Simulation summary

| Compound | Symmetry | System | Theory | Remark | Result | experiment |
|---|---|---|---|---|---|---|
| Sn5Si3 | P-43m | - | GFN1-xTB (tight binding) | - | average volume per atom 29 Å^3/atom | - |
| cadmium zinc telluride CdZnTe₂ | Cm, monoclinic | (001) biaxial strain, ε = +3% | r2SCAN meta-GGA | - | longest Cd–neighbour distance in the first coordination sphere 2.846 angstrom; perpendicular strain ε⊥ along the (001) normal -3.029 % | - |
| Al₃NAs₂ | I4̄m2, tetragonal | - | DFT (PBE) | - | C33 109.7 GPa; C44 56.58 GPa; ν_VRH 0.272; calculated Vickers hardness (empirical relation) 7.231 GPa; polycrystalline longitudinal elastic wave velocity vl 6.408 km/s; speed of sound (shear waves, polycrystal) 3.584 km/s | - |
| wurtzite ZnO | - | - | DFT-LDA | - | Debye temperature ΘD from the average sound velocity 403.6 K | Debye temperature 416 K (wurtzite, calorimetric, low-temperature limit) |
| intermetallic Fe₂PtNi₉ | P4/mmm, tetragonal | (001) biaxial strain, ε = +1% | DFT (PBE) | - | N(E) within ~0.4 eV of EF 1.056 states/eV per atom; near-EF spin polarization -52.14 %; largest on-site spin moment 2.828 Bohr magnetons | - |
| cadmium mercury selenide Cd₄HgSe₅ | Cm, monoclinic | - | SCAN | - | calculated min. direct gap 0.540 eV | - |
| cubic perovskite BaZrO₃ | - | -2.25% (001) biaxial strain, out-of-plane dimension fixed | HSE06@PBE | - | calculated E_gap 5.0 eV | unstrained BaZrO3 (cubic perovskite, Pm-3m): band gap 5.3 eV |
| YAlO3 | R-3c | +2.25% biaxial strain in the (0001) plane | DFT (PBEsol) | - | average volume per atom 10 Å^3/atom | unstrained YAlO3 (P63/mmc): volume 12.34 Å³/atom (diffraction) |
| rhombohedral Sb | R3̄m, rhombohedral | under uniaxial strain of +0.75% in the [0001] direction | DFT (PBE) | - | a-axis lattice constant 4.371 angstrom; c-axis lattice parameter 11.58 angstrom; theoretical density 6.333 g cm⁻³; nearest-neighbor distance averaged over all atoms 2.953 angstrom; minimum distance from Sb to its nearest neighbors 2.953 angstrom; longest Sb–neighbour distance in the first coordination sphere 2.953 angstrom | unstrained Sb (hexagonal, R-3m): density 6.69 g/cm³ (293 K); unstrained Sb (trigonal, R-3m): a = 4.31 Å |
| zinc mercury telluride ZnHgTe₂ | R3m, rhombohedral | - | r²SCAN+SOC | - | average volume per atom 32 Å^3/atom | - |
| tantalum niobium oxide TaNbO₅ | Pm, monoclinic | under uniaxial strain of -0.75% in the [100] direction | DFT (PBEsol) | doubtful | CBM effective mass 0.49 m₀ | - |
| TlGaSTe | Fmmm | - | HSE06 hybrid DFT | - | calculated E_gap 0.0 eV | - |
| intermetallic LiAg₃ | P6₃/mmc, hexagonal | (0001) biaxial strain, ε = +3% | PET-OMat-S (machine-learned potential) | - | average volume per atom 18 Å^3/atom | - |
| barium indium cobalt oxide BaInCoO₄ | P2₁2₁2₁, orthorhombic | - | r2SCAN meta-GGA | - | largest on-site spin moment 2.930 Bohr magnetons | - |
| Ga₃B₃N₅As | P3m1, trigonal | +1.5% (0001) biaxial strain, out-of-plane dimension fixed | r²SCAN+rVV10 | - | nearest-neighbor distance averaged over all atoms 1.724 angstrom; minimum distance from N to its nearest neighbors 1.505 angstrom; longest N–neighbour distance in the first coordination sphere 1.732 angstrom | - |
| Bi₂Se₂Te | - | free-standing 2D crystal, biaxial strain ε∥ = -0.75% | PET-OMat-S (machine-learned potential) | - | energy relative to the unstrained structure 0.684 meV per atom; avg. in-plane σ2D (tension > 0) -0.493 N/m | - |